Simulation summary

According to GW (G₀W₀@PBE), rhombohedral SrTiO₃ (strontium titanium trioxide) (R3m, #160) has a computed smallest direct gap of 3.933 eV. As measured, SrTiO3 (Pm-3m) has a smallest direct gap of 3.85 eV (spectroscopic ellipsometry at room temperature).
According to HSE03, a 2D sheet of WPtSe₄ has a computed band-gap energy of 0.00 eV.
According to WC, monoclinic TaNbV₂O₁₀ (Pm, #6) (biaxially strained by +0.5% in the (100) plane) has an average electron effective mass of 1.22 m0.
According to r²SCAN, wurtzite indium monophosphide (P6₃mc, #186) has a computed smallest direct gap of 1.108 eV. When InP (P63mc) is measured, the band gap is 1.42 eV (nanostructure, 300 K, photoluminescence).
At the GGA-PBEsol level, monoclinic Rb₄Pd₃Ni₃S₈ (C2, #5) (remark: doubtful) shows a hole effective mass (harmonic mean over directions) of 3.425 m0.
At the PET-OMAD-S (machine-learned potential) level, orthorhombic ZrTiSiGe (Pmmm, #47) shows a bulk modulus K of 120 GPa.
At the r²SCAN level, TiIrSi4 (Amm2) shows a mean atomic volume of 13.9 Å^3/atom.
At the GFN1-xTB (tight binding) level, orthorhombic Ti₄VCN₄ (Immm, #71) (remark: without LO-TO splitting) shows an ω_max(Γ) of 622 cm⁻¹.
According to GGA-PBE, tetragonal Li₂SrNb₂Se₇ (I4/mmm, #139) has a computed band-gap energy of 0.00 eV.
At the r²SCAN level, AlB3Sb4 (P-43m) shows a mean atomic volume of 20.8 Å^3/atom.
At the r²SCAN level, monoclinic HfNbN₂ (Cm, #8) (biaxially strained by -1% in the (001) plane) shows a maximum distance from N to its first-shell neighbors of 2.388 Å and a strain perpendicular to the (001) plane of 1.351 %.
According to SCAN, cubic TiSiO₄ (titanium orthosilicate) (F-43m, #216) has a formation enthalpy of -3.16 eV/atom.
According to PBE+U, cubic NaTl₂FeF₆ (Fm-3m, #225) has a unit cell dimension a of 8.627 Å.
According to MACE-MPA-0 (machine-learned potential), cubic perovskite sodium metaantimonate has a softest optical mode frequency at q = 0 (negative if unstable) of 68.02 cm⁻¹.
According to PBEsol+D3, orthorhombic LiCaAlP₂ (Pmmm, #47) ((001) biaxial strain, ε_∥ = -2.25%, ε_⊥ = 0) has an electronic DOS in a window of about ±0.2 eV centered on the Fermi energy of 0.493 states/eV per atom.
According to GGA-PBE, monoclinic Ir₂CoNi₅Si₈ (Pm, #6) (uniaxial [010] strain of +2%, laterally clamped) has an average nearest-neighbor distance ⟨d_NN⟩ of 2.320 Å, a shortest Co nearest-neighbour distance of 2.279 Å and a maximum distance from Co to its first-shell neighbors of 2.884 Å.
At the GGA-PBE level, orthorhombic TiSi (titanium monosilicide) (Cmmm, #65) (-2% uniaxial strain parallel to [100]) shows a computed band-gap energy of 0.00 eV. In experiments on unstrained TiSi (Pnma), the band gap is 0 eV (metallic, no gap).
According to PBEsol+D3, β-NaFeO2-type lithium selenoindate ((010) biaxial strain, ε_∥ = -3%, ε_⊥ = 0) has a hole effective mass (harmonic mean over directions) of 0.457 m0.
According to RPBE, cubic Ag₂KVF₆ (Fm-3m, #225) has a magnetic moment per atom of 0.17 μB/atom.
According to revPBE, orthorhombic NaLaZr₂O₆ (Imm2, #44) (+5.4% [010]/[001] shear strain) has a computed smallest direct gap of 3.633 eV.
According to GW (G₀W₀@PBE), hexagonal La₂SSe₂ (P-6m2, #187) (biaxially strained by -0.5% in the (10-10) plane) has a computed smallest direct gap of 2.468 eV.
At the GGA-PBE level, rhombohedral Nd₂Mo₂Fe₁₅ (R-3m, #166) shows a unit cell dimension a of 8.546 Å and a lattice constant c of 12.63 Å.
At the GGA-PBEsol level, rhombohedral BiIn₃O₆ (R3, #146) (biaxially strained by +1% in the (11-20) plane) shows a strain energy per atom of 1.400 meV/atom and a mean in-plane stress (negative in compression) of 1.849 GPa.
At the HSE06@PBE level, wurtzite CdSe (P63mc) (at 2 GPa) shows a computed band-gap energy of 1.47 eV. In experiments on CdSe (hexagonal, P63mc) at ambient pressure, the band gap is 1.74 eV.
At the vdW-DF-cx level, rhombohedral ordered Cd₀.₅Zn₀.₅Se (R3m, #160) (biaxially strained by -1% in the (0001) plane) shows a softest optical mode frequency at q = 0 (negative if unstable) of 35.59 cm⁻¹.
According to MACE-MPA-0 (machine-learned potential), monoclinic ordered Sn₀.₂Ge₀.₈Se (Cm, #8) has a bulk modulus K of 32 GPa.
At the WC level, trigonal Ca₂AsCl (P3m1, #156) shows an average electron effective mass of 0.32 m0.
According to PET-OMAD-S (machine-learned potential), hexagonal SnSb (tin antimonide) (P6₃/mmc, #194) has a formation enthalpy of 0.01 eV/atom.
At the GGA-PBEsol level, a sheet of CaH2O2 shows an E_vac − E_CBM of 1.12 eV.
At the PBE+U level, orthorhombic Na₂CaVF₇ (Imma, #74) shows a mean atomic volume of 15.2 Å^3/atom.
At the Stillinger-Weber (force field) level, hexagonal cadmium(II) telluride (P6₃mc, #186) (remark: without LO-TO splitting) shows an ω_max(Γ) of 204 cm⁻¹. In experiments on CdTe (F-43m), the highest zone-centre phonon is 141 cm⁻¹ (Raman scattering).
At the GGA-PBEsol level, monoclinic MgMnOSe (Pm, #6) (biaxially strained by -1% in the (010) plane) shows a maximum local spin moment of 4.068 μB.